Simulation summary

Formula & Symmetry & Case & Functional & Remark & Result & observed \\
\hline
orthorhombic Cs$_2$Au$_2$Se$_3$S & Amm2 & - & DFT (r2SCAN) & - & min. optical phonon freq. at Γ (imag. as negative) 21.44 cm-1 & - \\
BaZrO3 & I4/mcm & - & DFT (LDA) & - & theoretical lowest direct bandgap 3.122 eV & BaZrO3 (cubic perovskite, Pm-3m): smallest direct gap 4.86 eV (UV-visible transmittance) \\
hcp nickel & - & +4.5% [1$\bar{1}$00]/[11$\bar{2}$0] shear strain & MGGAC & - & net spin moment 0.70 μB per atom & unstrained Ni (Fm-3m): saturation moment per atom 0.6 μB (bulk value) \\
Tl2HSBr & P21/m & - & DFT (PBEsol) & without LO-TO splitting & maximum zone-center phonon frequency (no LO-TO splitting) 2482 cm-1 & - \\
InAlSb2 & P-4m2 & +1.6% biaxial strain in the (001) plane & MS0 & - & strain energy per atom 3.529 meV per atom; average in-plane stress (tensile positive) 1.078 GPa & - \\
tetragonal Ca$_2$HFCl$_2$ & P$\bar{4}$m2 & - & SevenNet-l3i5+D3(BJ) (machine-learned potential) & - & min. optical phonon freq. at Γ (imag. as negative) 135.1 cm-1 & - \\
orthorhombic Ta$_2$MoWN$_4$ & Amm2 & - & DFT (r2SCAN) & - & Ta–neighbour distance averaged over the 6 closest atoms 2.202 angstrom & - \\
orthorhombic BaSi2 & Pnma & +0.8% biaxial strain in the (010) plane & DFT (r2SCAN) & without LO-TO splitting & maximum zone-center phonon frequency (no LO-TO splitting) 504 cm-1 & BaSi2 (orthorhombic, Pnma): highest zone-centre phonon 486 cm⁻¹ (film, Raman microscopy) \\
MnFeAl & P4/nmm & - & optB88-vdW+SOC & - & net spin moment 0.58 μB per atom & - \\
4H-silicon carbide & - & under an applied pressure of 15 GPa & LDA (VWN) & - & theoretical lowest direct bandgap 3.332 eV & SiC (cubic, F-43m) at ambient pressure: smallest direct gap 6.0 eV (300 K) \\
spinel zinc gallate & Fd$\bar{3}$m & +1.5% [110] uniaxial strain & DFT (PBEsol) & - & strain energy per atom 1.595 meV per atom; σ$_{uniaxial}$ (tensile > 0) 3.280 GPa & - \\
hexagonal RbBrF$_2$ & P6$_3$/mmc & - & revTPSS & - & volume per atom 28.1 Å³ per atom & - \\
orthorhombic Sc$_3$AlSi$_2$ & Immm & +3.38% [100]/[010] shear strain & SevenNet-0 (machine-learned potential) & - & strain energy per atom 3.504 meV per atom; shearing stress 1.791 GPa & - \\
tetragonal Sc$_2$RuNi & P4/mmm & under an applied pressure of 5 GPa & DFT (PBEsol) & without LO-TO splitting & maximum zone-center phonon frequency (no LO-TO splitting) 337 cm-1 & - \\
tetragonal PtRh$_3$ & P4/mmm & - & hybrid DFT (HSE06) & - & volume per atom 13.9 Å³ per atom & - \\
tetragonal Sc$_3$Ru$_2$Al & P4/mmm & - & hybrid DFT (HSE06) & - & electronic DOS in a window of about ±0.2 eV centered on the Fermi energy 0.367 states/eV per atom & - \\